Calculations on Sn<sub>2</sub>Ag<sub>3</sub>Cu<sub>3</sub> [Pm] with PET-OMat-S (machine-learned potential) yield a volume of 18.4 Å³/atom.
With PBEsol, we obtain for Zn2SSe [P3m1] a static dielectric constant of 9.5.
In the lab, Pd7Se2 (P21/c) shows a volume of 15.45 Å³/atom (diffraction). With PET-OMat-S (machine-learned potential), we obtain for Pd<sub>7</sub>Se<sub>2</sub> [P2<sub>1</sub>/c] a volume of 16.1 Å³/atom.
Calculations on GeSiN<sub>2</sub>O [Cm] (biaxial ε<sub>∥</sub> = -1.6%, (100) plane) with PBE yield a lattice constant a of 5.732 Å, a lattice constant b of 9.053 Å, a lattice constant c of 4.969 Å, a density of 3.728 g/cm³, a mean distance to the nearest neighbour of 1.723 Å and a longest distance from Ge to its first shell of neighbours of 1.849 Å.